Calculated properties

We ran DFT (PBEsol) on triclinic Zr₄ZnCdS (P1̄) and found that its formation energy is -0.60 eV per atom.
When rhombohedral Ca₄N₂HCl (R3̄m) (using the Sr₄N₂HCl cell parameters) is calculated with evGW0@r2SCAN, the calculated band gap is 3.34 eV.
When monoclinic Hf₂Pd₃Au₄ (C2/m) is calculated with r2SCAN+D3(BJ)-ATM (remark: doubtful: it includes the strain energy of another functional's geometry), the formation energy is -0.63 eV per atom.
We ran PET-OMat-S (machine-learned potential) on rhombohedral Sc₄Ni₃In (R3̄m) (remark: without LO-TO splitting) and found that its highest zone-center phonon frequency is 244 cm⁻¹.
When orthorhombic Mo₃RuIrPt (Amm2) is calculated with PET-OMat-S (machine-learned potential), the volume is 15.1 Å³ per atom.
When orthorhombic Mo₂Co₅Rh (Amm2) is calculated with r2SCAN-L, the calculated band gap is 0.00 eV.
When trigonal Cu₇Pd₂ (P3̄1m) is calculated with EAM (force field), the shear modulus (Hill average) is 29.85 GPa, the Young's modulus (Hill average) is 83.08 GPa, the elastic constant C11 is 186.9 GPa, the elastic constant C12 is 106.3 GPa, the elastic constant C13 is 90.13 GPa and the elastic constant C33 is 206.1 GPa.
When rhombohedral NaAg₂AlCl₆ (R3) (biaxial ε∥ = +2.4%, (101̄0) plane) is calculated with r2SCAN meta-GGA, the mean electron effective mass is 0.37 electron masses.
When trigonal RbLiGeF₆ (P312) is calculated with PBE0, the calculated smallest direct gap is 9.462 eV.
When orthorhombic FeMnSb₂O₈ (Cmmm) is calculated with PET-OMat-S (machine-learned potential), the volume is 11.7 Å³ per atom.
When LaAu2SbAs (P4/nmm) (on the lattice of LaPd2SbAs) is calculated with HSE12s (remark: doubtful), the density of states within about 0.2 eV of the Fermi level is 0.190 states/eV per atom.
When tetragonal CoPtSi₄ (P4/mmm) is calculated with LAK, the density of states within about 0.2 eV of the Fermi level is 0.198 states/eV per atom.
When orthorhombic PbZrO₃ (Amm2) (+1.5% [100]/[010] shear strain) is calculated with G0W0+BSE, the refractive index at 589 nm with excitons is 2.550. Experimentally, unstrained PbZrO3 (Pbam) has a refractive index of 2.2 (at 589 nm, greatest principal value).
When monoclinic Ag₂CO₃ is calculated with r2SCAN meta-GGA, the formation energy is -0.87 eV per atom. When it is measured, the formation enthalpy is -120.9 kcal/mol (298 K).
When Pd3Pt2Ni3 (R3m) is calculated with r2SCAN meta-GGA, the density of states within about 0.2 eV of the Fermi level is 0.599 states/eV per atom, the spin polarisation near the Fermi level is -31.45 % and the largest spin moment on one atom is 1.077 μB.
We ran MACE-MPA-0+D3(BJ) (machine-learned potential) on monoclinic ordered In₀.₅Ga₀.₅Al₂Bi₂P (Cm) (remark: without LO-TO splitting) and found that its highest zone-center phonon frequency is 394 cm⁻¹.
We ran MS-PBEl on trigonal Ni₂Cu₄Al₉ (P3̄m1) (at 10 GPa) and found that its density of states within about 0.4 eV of the Fermi level is 0.218 states/eV per atom.
When PbZn5Te6 (P3m1) is calculated with DFT-LDA (remark: doubtful: it includes the strain energy of another functional's geometry), the formation energy is -0.19 eV per atom.
When tetragonal Mn₂PtNi₉ (P4/mmm) is calculated with DFT (PBEsol), the calculated band gap is 0.00 eV.
When orthorhombic TaCo₆Ge₅ (Cmmm) is calculated with PET-OMat-S (machine-learned potential), the lowest optical phonon at the zone centre (negative if imaginary) is -58.85 cm⁻¹.
When ZrPo (P63/mmc) (+1% uniaxial strain along [1-100]) is calculated with PBEsol+SOC, the volume is 25.2 Å³ per atom. In experiments on unstrained ZrPo (P63/mmc), the volume is 24.30 Å³/atom (diffraction).
When KAgO2 (C2/c) is calculated with SevenNet-l3i5 (machine-learned potential), the formation energy is -0.67 eV per atom.
When monoclinic LuAu₃As₂ (C2/m) (at 2.5 GPa) is calculated with DFT (PBEsol), the density of states within about 0.4 eV of the Fermi level is 0.230 states/eV per atom.
When orthorhombic FePd₂PtNi₄ (Pmmm) (using the FeCo₂PtNi₄ cell parameters) is calculated with r2SCAN meta-GGA, the mean distance to the nearest neighbour is 2.477 Å and the mean distance from the Pd site to its 12 nearest neighbours is 2.532 Å.